## Al(CO3)(OH) (Cc)
DFT-HSE06 results
average volume per atom: 10.6 Å³ per atom

## A15 V3Ge (Pm-3n)
DFT-r2SCAN results
density: 7.05 g cm⁻³
cohesive energy of the solid: 4.86 eV/atom
total density of states (TDOS) at EF: 1.31 per eV per atom

## As4GeTe7 (P-3m1)
optB86b-vdW results
average volume per atom: 27.7 Å³ per atom

## AlFe6Ga (P4/mmm)
DFT-PBE results
density: 7.35 g cm⁻³
E_compound − E_competing phases: 0 meV/atom
cohesive energy of the solid: 4.60 eV/atom
total density of states (TDOS) at EF: 0.39 per eV per atom

## BiTaO4 (I41/amd)
DFT-r2SCAN results
magnetization M: 0.00 μB/atom

## MgS2O7 (C2)
DFT-HSE06 results
computed direct gap Eg^dir: 7.61 eV
density: 2.39 g cm⁻³
E_compound − E_competing phases: 41 meV/atom

## CuRaScSe3 (Cmcm)
DD-r2SCANH with spin-orbit coupling results
computed E_gap: 1.64 eV

## lithium orthotitanate (Li4TiO4) (P-43m)
DFT-r2SCAN results
density: 2.73 g cm⁻³
E_compound − E_competing phases: 87 meV/atom
cohesive energy of the solid: 4.98 eV/atom

## LiOCN (Cm)
DFT-PBE results
magnetization M: 0.00 μB/atom

## Cs3H4NaPd2 (Cmcm)
DFT-r2SCAN results
formation energy per atom: -0.28 eV/atom

## Ba4Fe3SnO12 (Im-3)
DFT-r2SCAN results
average volume per atom: 12.9 Å³ per atom

## magnesium zirconium trioxide (MgZrO3) (R-3)
DFT-r2SCAN results
density: 4.68 g cm⁻³
E_compound − E_competing phases: 70 meV/atom
cohesive energy of the solid: 6.55 eV/atom

## Nb3RbS6 (P-62m)
r2SCAN+rVV10 results
formation energy per atom: -1.40 eV/atom

## NiSnTe2 (R-3m)
DFT (LDA) results
density: 7.95 g cm⁻³
total density of states (TDOS) at EF: 0.65 per eV per atom

## Ba2CoMnO6 (P2/c)
r2SCAN+U results
density: 5.95 g cm⁻³
E_compound − E_competing phases: 3 meV/atom

## MoF4 (Fddd)
r2SCAN+rVV10 results
magnetization M: 0.40 μB/atom

## alpha-oxovanadium(IV) sulfate
DFT-r2SCAN results
average volume per atom: 11.0 Å³ per atom
experimental value: volume = 11.48 Å³/atom (diffraction)

## FK3Mn2P2 (Imm2)
DFT-r2SCAN results
largest atomic magnetic moment: 3.85 Bohr magnetons
spontaneous magnetization: 0.00 T
energy advantage of parallel spin alignment over the best alternative arrangement: -480 meV per magnetic atom

## HfO3Ra (Pm-3m)
DFT-r2SCAN results
density: 10.01 g cm⁻³
E_compound − E_competing phases: -55 meV/atom
cohesive energy of the solid: 6.84 eV/atom

## I2KTl (Amm2)
r2SCAN+rVV10 results
rigidity modulus: 8 GPa
E: 20 GPa

## BrCl4CsTl4 (P-3m1)
DFT-r2SCAN results
density: 5.45 g cm⁻³
cohesive energy of the solid: 2.88 eV/atom

## Ge6Mn6Zr (Immm)
DFT-r2SCAN results
largest atomic magnetic moment: 2.50 Bohr magnetons
spontaneous magnetization: 0.86 T
magnitude of the spin polarisation P at the Fermi energy: 8 %
energy advantage of parallel spin alignment over the best alternative arrangement: 30 meV per magnetic atom
experimental value: Ge6Mn6Zr (P6/mmm): ordered moment = 2.06 μB (for Mn, 300 K, neutron powder diffraction)

## FeLiS2 (Cm)
DFT-HSE06 results
computed E_gap: 2.18 eV

## Sr2PdO3 (Immm)
DFT-r2SCAN results
average volume per atom: 15.1 Å³ per atom
experimental value: volume = 15.05 Å³/atom (diffraction)

## Cl5FeRb3 (Cmcm)
r2SCAN+U+rVV10 results
magnetization M: 0.00 μB/atom

## Mg3PtS7Si (P63)
r2SCANh results
magnetization M: 0.00 μB/atom

## GdYGa2Al2 (P-6m2)
DFT-r2SCAN results
computed E_gap: 0.00 eV

## CoO2Rb (Pca21)
PBE+U results
magnetization M: 0.00 μB/atom

## KO3SeTl (P63)
DFT-r2SCAN results
formation energy per atom: -1.22 eV/atom

## B2Cr2V (P42/mnm)
DFT-r2SCAN results
formation energy per atom: -0.50 eV/atom

## niobium(III) nitride (NbN) (R-3m)
DFT-r2SCAN results
computed E_gap: 0.00 eV
experimental value: NbN (δ, cubic, Fm-3m): band gap = 0 eV (a metal, no gap)

## FeSiTa (P-62m), double counting: fixed, kelvin: 600
PBEsol+DMFT at 600 K with a fixed double counting, paramagnetic results
energy gap from paramagnetic DMFT: 0.0 eV
m*/m_band (DMFT): 2.5
Sommerfeld coefficient γ per formula unit from DMFT: 35.4 mJ/(mol K²)
largest persistent on-site moment along one axis in the paramagnetic DMFT solution: 1.1 Bohr magnetons
largest DMFT instantaneous on-site magnetic moment (z component): 1.95 Bohr magnetons